{"formula": "tetragonal Sc2TiAlN", "sg": "#123", "xc": "r²SCAN", "a [Å]": 4.386, "c-axis lattice parameter [Å]": 4.144, "ρ_calc [g/cc]": 3.724, "⟨dNN⟩ [Å]": 2.309}
{"formula": "monoclinic Cu2HfS3", "sg": "#12", "xc": "rev-vdW-DF2", "remark": "doubtful: it includes the strain energy of another functional's geometry", "enthalpy of formation [eV atom⁻¹]": -0.98}
{"formula": "AuCd2InS4", "sg": "I-42m", "xc": "HSE06", "calculated direct gap Eg,dir [eV]": 1.126}
{"formula": "CrSi2", "sg": "Fddd", "case": "+1% biaxial strain in the (001) plane", "xc": "r²SCAN+rVV10", "atomic volume [Å³/atom]": 11.6, "experiment": "unstrained CrSi2 (P6422): volume 12.02 Å³/atom (diffraction)"}